PET-OMat-S (machine-learned potential) run on Ba2Sn3 in Immm, +1.6% biaxial strain in the (010) plane finished: V/N = 37.7 Å3/atom
PBE run on Pd in Fm-3m finished: V/N = 15.3 Å3/atom [experiment: volume 14.71 Å³/atom (diffraction)]
optB88-vdW run on simple cubic elemental antimony finished: V/N = 31.7 Å3/atom [experiment: volume 31.55 Å³/atom (diffraction)]
PBE run on CaTl2Si2 in P4mm, #99, -0.5% (110) biaxial strain finished: V/N = 29.8 Å3/atom
GFN1-xTB (tight binding) run on Al2PAs in R3m, #160, uniaxial [0001] strain of -1.5% finished: V/N = 21.3 Å3/atom
PBEsol run on Co2NiSi6 in Immm, #71 finished: V/N = 12.6 Å3/atom
PBE run on Mg5Se4Te in I-4m2 finished: V/N = 28.3 Å3/atom
PBE run on Mg2BiCl in R3m, #160 finished: V/N = 27.8 Å3/atom
PET-MAD-S 1.6+D3(BJ) (machine-learned potential) run on ZrSSe in P3m1, #156 finished: V/N = 24.1 Å3/atom
PBEsol run on silicon dioxide (SiO2) in P6_222, #180, +0.5% (0001) biaxial strain finished: V/N = 13.9 Å3/atom [experiment: unstrained SiO2 (P6222): volume 13.23 Å³/atom (diffraction)]
PET-OMat-S (machine-learned potential) run on face-centered cubic titanium finished: V/N = 17.2 Å3/atom [experiment: Ti (P63/mmc): volume 17.66 Å³/atom (diffraction)]
r2SCAN run on SnGe in P63mc finished: V/N = 28.8 Å3/atom
PBEsol run on SiGe in R3m, #160 finished: V/N = 21.3 Å3/atom
optB88-vdW run on TiTaNbC3 in P-3m1, #164, P-3m1 chemical order, 33% hetero-pairs finished: V/N = 10.9 Å3/atom
CHGNet 0.3.0 (machine-learned potential) run on LaFe2Si2 in I4/mmm, #139 finished: V/N = 16.3 Å3/atom
PBEsol run on palladium monosilicide (PdSi) in Pm-3m, #221, at 1.5 GPa finished: V/N = 13.7 Å3/atom [experiment: PdSi (Pnma) at ambient pressure: volume 14.65 Å³/atom (diffraction)]
r2SCAN run on Li2Cu2NCl in Immm, +0.5% biaxial strain in the (010) plane finished: V/N = 16.2 Å3/atom
Stillinger-Weber (force field) run on Cd4SSe2Te in Pm, #6, +1% (001) biaxial strain finished: V/N = 28.8 Å3/atom
GFN1-xTB (tight binding) run on TiMoS4 in P-6m2, #187, -1.5% (0001) biaxial strain (remark: doubtful: it relaxed to a cell whose proportions differ from the given one's by over 8%) finished: V/N = 17.2 Å3/atom
PET-OMAD-S (machine-learned potential) run on Li8S3O in Pm-3m, #221, +1.5% (001) biaxial strain finished: V/N = 13.5 Å3/atom
PBEsol run on LiHfZr2 in Pmm2, #25, at 4.5 GPa finished: V/N = 19.7 Å3/atom
SevenNet-0 (machine-learned potential) run on tantalum(V) oxide (Ta2O5) in Pmm2, #25, +3% (001) biaxial strain finished: V/N = 13.3 Å3/atom [experiment: unstrained Ta2O5 (Pmmm): volume 12.73 Å³/atom (diffraction)]
PBE+D3(BJ) run on Cd2SbCl in R3m, #160 finished: V/N = 33.2 Å3/atom
PBEsol run on Cs2SiCl2F4 in I4/mmm, #139, -0.5% (110) biaxial strain finished: V/N = 22.3 Å3/atom
PET-MAD-S 1.6 (machine-learned potential) run on Hf3SiO8 in P2/m, #10, at 10 GPa finished: V/N = 10.9 Å3/atom
PBEsol run on In2GeSiO7 in Cm finished: V/N = 12.5 Å3/atom
GFN1-xTB (tight binding) run on SnSi5Ge6 in Pm finished: V/N = 23.8 Å3/atom
r2SCAN run on magnesium germanium nitride (MgGeN2) in P3m1, #156 finished: V/N = 12.0 Å3/atom
PBEsol run on Y2InGaO6 in P-6m2, #187, +1% (0001) biaxial strain finished: V/N = 13.3 Å3/atom
r2SCAN run on Pt4Ge3Si3 in P-6m2, #187, uniaxial [11-20] strain of +1% finished: V/N = 16.9 Å3/atom
PBEsol run on HfNb5N6 in P-6m2, #187 finished: V/N = 10.5 Å3/atom
PW91 run on lithium indium ditelluride (LiInTe2) in P3m1, #156, +2.25% (0001) biaxial strain finished: V/N = 35.0 Å3/atom